crystal; symmetry; case; method; remark; result; expt.
MgLa₄Al; P4/mmm; -; r2SCAN; -; "calculated density 5.285 g cm⁻³; average distance from each atom to its closest neighbor 3.354 angstrom; unit-cell parameter a 4.013 angstrom; c-axis length 11.84 angstrom; Al-site bond length averaged over the 8 nearest neighbours 3.285 angstrom"; -
zinc-blende magnesium telluride; -; -3.6% uniaxial strain along [001]; r2SCAN; -; "calculated density 3.769 g cm⁻³; average distance from each atom to its closest neighbor 2.792 angstrom; distance from magnesium to the closest atom in its first coordination shell 2.792 angstrom; maximum first-shell bond length around magnesium 2.792 angstrom; avg. transverse strain εT 1.458 %"; unstrained MgTe (phase not stated): density = 3.86 g/cm³ (hexagonal)
MgHfCoGa; F-43m; -; r2SCAN; doubtful: a missing or small moment may come from starting with too little spin, or none; "calculated density 8.772 g cm⁻³; average distance from each atom to its closest neighbor 2.731 angstrom; unit-cell parameter a 6.308 angstrom; Co-site bond length averaged over the 8 nearest neighbours 2.731 angstrom"; -
BeHgS₂; Pmc2₁; -; r2SCAN; -; "calculated density 5.859 g cm⁻³; average distance from each atom to its closest neighbor 2.224 angstrom; unit-cell parameter a 3.684 angstrom; unit-cell edge length b 6.711 angstrom; c-axis length 6.276 angstrom; Be-site bond length averaged over the 4 nearest neighbours 2.140 angstrom"; -
ScRhPtSn; I-4m2; -; r2SCAN; -; "calculated density 11.37 g cm⁻³; average distance from each atom to its closest neighbor 2.836 angstrom; unit-cell parameter a 4.217 angstrom; c-axis length 7.587 angstrom; Rh-site bond length averaged over the 12 nearest neighbours 2.885 angstrom"; -
Mg2ScCu; I4/mmm; -; r2SCAN; -; "calculated density 3.340 g cm⁻³; average distance from each atom to its closest neighbor 2.838 angstrom; unit-cell parameter a 4.480 angstrom; c-axis length 15.56 angstrom; Sc-site bond length averaged over the 4 nearest neighbours 2.716 angstrom"; -
Sb₃ScSe₂S₂Te₂; Cm; -; r2SCAN+D3(BJ); -; "calculated density 5.411 g cm⁻³; average distance from each atom to its closest neighbor 2.730 angstrom; unit-cell parameter a 19.55 angstrom; unit-cell edge length b 3.988 angstrom; c-axis length 7.030 angstrom; angle between the a and c axes of the conventional cell 96.36 degrees"; -
In₄LaY; F-43m; -; r2SCAN; -; "calculated density 7.246 g cm⁻³; average distance from each atom to its closest neighbor 3.203 angstrom; unit-cell parameter a 8.572 angstrom; In-site bond length averaged over the 6 nearest neighbours 3.031 angstrom"; -
Ti₂GeSi₃; P4/nmm; -; r2SCAN; -; "calculated density 4.799 g cm⁻³; average distance from each atom to its closest neighbor 2.653 angstrom; unit-cell parameter a 4.563 angstrom; c-axis length 8.399 angstrom; Ti-site bond length averaged over the 10 nearest neighbours 2.708 angstrom"; -
CaZnCu; P4/nmm; -; r2SCAN; -; "calculated density 4.595 g cm⁻³; average distance from each atom to its closest neighbor 2.708 angstrom; unit-cell parameter a 4.201 angstrom; c-axis length 6.922 angstrom; Zn-site bond length averaged over the 8 nearest neighbours 2.737 angstrom"; -
RbSrCO₃F; P-6m2; -; r2SCAN; -; "calculated density 3.589 g cm⁻³; average distance from each atom to its closest neighbor 1.851 angstrom; unit-cell parameter a 5.297 angstrom; c-axis length 4.799 angstrom; Rb-site bond length averaged over the 9 nearest neighbours 3.005 angstrom"; a = 5.3, c = 4.79 Å (293 K, diffraction)
LaNaOS; P4/nmm; -; r2SCAN; -; "calculated density 4.382 g cm⁻³; average distance from each atom to its closest neighbor 2.555 angstrom; unit-cell parameter a 4.110 angstrom; c-axis length 9.420 angstrom; S-site bond length averaged over the 4 nearest neighbours 2.728 angstrom"; -